Calculated properties

PBEsol predicts that La4AuGa (P4/mmm) has a density of states within about 0.2 eV of the Fermi energy of 1.047 states/eV per atom, a direction-averaged Drude plasma frequency of 3.799 eV, a Drude plasma frequency for light polarized in the basal plane of 4.035 eV, a Drude plasma frequency for light polarized along c of 3.275 eV, a mean ρ$_{0}$ × λ over crystal directions of 13.29 10⁻¹⁶ Ω m² and a product of resistivity and electron mean free path in the ab plane of 11.70 10⁻¹⁶ Ω m². HISS gives WP4 (C2/m) a computed energy band gap of 0.00 eV. PBEsol gives triclinic ordered ZnSi$_{0.75}$Ge$_{0.25}$N$_{2}$ (P1) (at 3 GPa) a low-frequency dielectric constant of 9.7. PET-MAD-S 1.6+D3(BJ) (machine-learned potential) predicts that AsSeCl (C2/m) (at 3 GPa) has a lowest optical phonon frequency at Γ (imaginary shown as negative) of 59.34 cm^-1. r2SCAN gives monoclinic CdIn$_{6}$Y$_{3}$Zn$_{2}$ (C2/m) (+1% uniaxial strain along [010]) a density of states within about 0.4 eV of the Fermi energy of 0.336 states/eV per atom, a strain energy E$_{s}$ of 0.725 meV per atom and an applied uniaxial stress (σ > 0 for tension) of 1.023 GPa. LC-ωPBE+SOC gives tetragonal Mg$_{4}$RbSb$_{3}$ (P4/mmm) (at 4 GPa) a volume of 27.2 Å³/atom. HSE06 predicts that monoclinic ordered Sr$_{0.75}$Ca$_{0.25}$Hg$_{2}$ (Cm) has a density of states within about 0.4 eV of the Fermi energy of 0.492 states/eV per atom. r2SCAN-L gives tetragonal AgCuGa$_{2}$ (I4/mmm) a volume of 15.6 Å³/atom. HSE06 gives cubic CoIn$_{4}$Ni$_{3}$ (Im-3m) a computed energy band gap of 0.00 eV. optPBE-vdW predicts that Au2N2C2SO (Pm) has an E$_{form}$ of 0.02 eV/atom. r2SCAN predicts that Cu2HgSnTe4 (I-42m) (+0.75% shear strain between [110] and [001]) (remark: without LO-TO splitting) has a highest optical phonon frequency at Γ of 186 cm^-1. vdW-DF2 gives trigonal Ga$_{2}$LaPd$_{2}$Y (P-3m1) (on the lattice of LaScPd2Ga2) a computed energy band gap of 0.00 eV. PBEsol gives tetragonal Ca$_{4}$Ga$_{2}$O$_{13}$Sc$_{4}$ (I-42m) a volume of 17.0 Å³/atom. rVV10 predicts that Ca2PbBr6 (C2/m) (+2.4% biaxial strain in the (001) plane) has a lowest optical phonon frequency at Γ (imaginary shown as negative) of 13.05 cm^-1. HSE06 gives orthorhombic C$_{2}$CaCu (Amm2) a volume of 13.3 Å³/atom. PET-OMat-S (machine-learned potential) predicts that MoNi3 (Pm-3n) has a C11 of 429.2 GPa, a C12 of 121.6 GPa and a C44 of -0.46 GPa. LDA gives orthorhombic ordered Zn$_{0.5}$Cd$_{0.5}$Se$_{0.25}$Te$_{0.75}$ (Amm2) a volume of 28.9 Å³/atom. r2SCAN predicts that monoclinic ordered HfGe$_{0.5}$Si$_{0.5}$O$_{4}$ (C2/m) has a lowest optical phonon frequency at Γ (imaginary shown as negative) of 67.14 cm^-1, an average high-frequency dielectric constant of 4.179 and an isotropically averaged refractive index n(λ → ∞) of 2.044. PBEsol gives rhombohedral In$_{2}$NZr$_{2}$ (R-3m) an E$_{form}$ of -0.95 eV/atom. r2SCAN gives monoclinic LiRbS$_{2}$Zn (C2/c) (+1.5% biaxial strain in the (100) plane) (remark: without LO-TO splitting) a highest optical phonon frequency at Γ of 361 cm^-1. Measurements on HfO2 (P21/c) find a = 5.116, b = 5.172, c = 5.295 Å (on the paper's own axes). Measurements on unstrained HfO2 (monoclinic, P21/c) find a density of 10.3 g/cm³ (powder). r2SCAN predicts that monoclinic HfO$_{2}$ (P2$_{1}$/c) (-2% biaxial strain in the (010) plane) has a lattice constant a of 4.991 Å, a unit cell dimension b of 5.236 Å, a c-axis length of 5.164 Å, a D$_{calc}$ of 10.50 g/cm^3, an average distance from each atom to its closest neighbor of 2.054 Å and a distance from hafnium to the closest atom in its first coordination shell of 2.022 Å. r2SCAN predicts that Cu3Au-type InPt$_{3}$ (+3.6% uniaxial strain along [001]) has a density of states within about 0.2 eV of the Fermi energy of 0.748 states/eV per atom, a mean magnitude of the group velocity on the Fermi surface of 3.975 10⁵ m/s and an applied uniaxial stress (σ > 0 for tension) of 5.559 GPa. PBEsol predicts that orthorhombic MnO$_{2}$ (Pnnm) (at 4.5 GPa) has a total magnetic moment per atom of 1.00 μ_B/atom. r2SCAN gives tetragonal AlMnMo (P4/nmm) a C33 of 278.6 GPa, a C44 of 103.6 GPa, a Poisson's ratio (Hill) of 0.284, a v$_{L}$ (polycrystal) of 6.702 km s⁻¹, a transverse sound velocity v$_{t}$ of the polycrystalline aggregate of 3.679 km s⁻¹ and a Debye temperature (elastic) of 512.9 K.